Calculated properties

At the DFT (PBEsol) level, SnHfO3 (space group Pm-3m) shows an elastic constant C44 of 65.28 GPa, a Poisson's ratio (Hill average) of 0.293, a longitudinal speed of sound in a polycrystal of 5.976 km/s, a transverse speed of sound in a polycrystal of 3.234 km/s and an elastic Debye temperature of 448.8 K.
At the DFT (PBE) level, fcc copper shows an elastic constant C44 of 79.20 GPa, a Poisson's ratio (Hill average) of 0.338, a longitudinal speed of sound in a polycrystal of 4.871 km/s, a transverse speed of sound in a polycrystal of 2.410 km/s and an elastic Debye temperature of 352.2 K. Measurements on it find a C44 of 75 GPa (cubic, single crystal, 298 K), a Poisson's ratio of 0.33 (fcc, polycrystal), a longitudinal speed of sound of 5.01 km/s (298 K), a transverse speed of sound of 2270 m/s, or 2.27 km/s (298 K, rolled) and a Debye temperature of 310 K (fcc, X-ray diffraction).
According to PET-OMAD-S (machine-learned potential), Hf2TiNb3N6 (space group P3m1) has an elastic constant C44 of 200.6 GPa, a Poisson's ratio (Hill average) of 0.272, a longitudinal speed of sound in a polycrystal of 6.907 km/s, a transverse speed of sound in a polycrystal of 3.868 km/s and an elastic Debye temperature of 583.5 K.
According to LAK, NbAs (space group I41md) has an elastic constant C44 of 66.10 GPa, a Poisson's ratio (Hill average) of 0.281, a longitudinal speed of sound in a polycrystal of 5.874 km/s, a transverse speed of sound in a polycrystal of 3.240 km/s and an elastic Debye temperature of 407.9 K. Experimentally, it has a Debye temperature of 450 K (Weyl semimetal phase, single crystal, calorimetric, thermal relaxation calorimetry).